Within AFQMC on the volume (with the RPA's size correction), zinc-blende CdTe is found to have an AFQMC atomic volume of 34.32 Å³/atom, a relative AFQMC correction to the equilibrium volume of -2.6 % and an auxiliary-field QMC bulk modulus B of 45 GPa. As measured, it has a volume of 34.01 Å³/atom (diffraction) and a bulk modulus of 44.5 GPa (zincblende). Within AFQMC on the volume (with the RPA's size correction), rock-salt SrO in #225 is found to have an AFQMC atomic volume of 17.06 Å³/atom, a relative AFQMC correction to the equilibrium volume of -0.6 % and an auxiliary-field QMC bulk modulus B of 94 GPa. Experiment gives it a volume of 17.19 Å³/atom (298 K, diffraction) and a bulk modulus of 89.26 GPa (rock salt, single crystal, 298 K, isothermal, ultrasonic pulse).